Computed values

Compound & Symmetry & System & Functional & Remark & Result & observed \\
\hline
Ni & P63/mmc & - & r2SCAN & - & DOS within ~0.2 eV of E$_{F}$ 1.204 states/eV per atom; average electron speed at the Fermi level 2.722 10⁵ m/s; spin polarization near E$_{F}$ -75.56 %; largest on-site spin moment 0.743 μ_B & Ni (Fm-3m): ordered moment 0.62 μB (for Ni, neutron scattering) \\
H$_{2}$O$_{4}$Te & P2$_{1}$2$_{1}$2$_{1}$, No. 19 & same cell size and shape as H$_{2}$SeO$_{4}$ & r²SCAN+D3(BJ) & - & average nearest-neighbor distance 1.334 Å; average Te-site bond length (4 nearest neighbors) 1.862 Å & - \\
Bi$_{2}$BrDyO$_{4}$ & P4/mmm, No. 123 & same cell size and shape as DyBi$_{2}$O$_{4}$Cl & rSCAN & - & largest on-site spin moment 4.851 μ_B & - \\
GePd$_{2}$Pt$_{2}$Si$_{3}$ & Pm, No. 6 & - & PET-OMat-S (machine-learned potential) & - & formation enthalpy -0.57 eV atom⁻¹ & - \\
HgMg$_{2}$STe$_{3}$Zn & Pmm2, No. 25 & ε$_{biax}$ = -1% in the (001) plane & r2SCAN & - & calculated minimum vertical band gap 1.083 eV & - \\
GaO$_{8}$Sc$_{2}$SiY & Cm, No. 8 & - & PBEsol & - & atomic volume 11.6 Å³ per atom & - \\
AlN$_{2}$Y & R-3m, No. 166 & - & MACE-MPA-0 (machine-learned potential) & - & incompressibility 186 GPa & - \\
NbO$_{5}$Ta & I4mm, No. 107 & - & PBEsol & doubtful: it includes the strain energy of another functional's geometry & formation enthalpy -2.59 eV atom⁻¹ & - \\
AgNi & R-3m, No. 166 & pressure: 1.5 GPa & PBEsol & - & length of lattice vector a 2.685 Å; length of lattice vector c 12.91 Å; mass density 10.29 g/cc; average nearest-neighbor distance 2.653 Å; average Ag-site bond length (12 nearest neighbors) 2.669 Å & - \\
P & - & two-dimensional crystal, uniaxial ε = +1.6% along the shortest lattice translation & PBEsol & - & lowest zone-center optical phonon frequency (negative if imaginary) 103.8 cm⁻¹ & - \\
coesite (SiO2) & C2/c & +2.25% biaxial strain in the (001) plane, other dimensions held & HSE06@PBE & - & calculated minimum vertical band gap 7.522 eV & unstrained SiO2 (P42/mnm): optical gap 8.75 eV (single crystal, 290 K, optical absorption threshold) \\
GaAl3N4 & P-43m & - & GW (G0W0 from PBEsol) & - & calculated E$_{gap}$ 4.77 eV & GaAl3N4 (alloy, P63mc): band gap 5.2 eV (film, doped, 295 K, photoluminescence) \\
cinnabar HgTe & - & - & LDA & - & θ$_{D}$ from elastic constants 150.1 K & HgTe (F-43m): Debye temperature 141.5 K \\
ZrSiC2 & P63mc & - & r2SCAN & - & electron band mass 0.51 m0 & - \\
Mo$_{3}$S$_{6}$Se$_{2}$W & Cm, No. 8 & (100) plane strained biaxially by +4.5%, remaining dimensions unchanged & PBE+D3(BJ) & - & electron band mass 0.61 m0 & - \\
S$_{2}$Se$_{2}$WZr & Pm, No. 6 & - & PBE+D3(BJ) & - & mass density 6.660 g/cc; average nearest-neighbor distance 2.514 Å; length of lattice vector a 5.858 Å; lattice constant b 3.389 Å; length of lattice vector c 12.49 Å; conventional unit-cell parameter β 90.01 degrees & - \\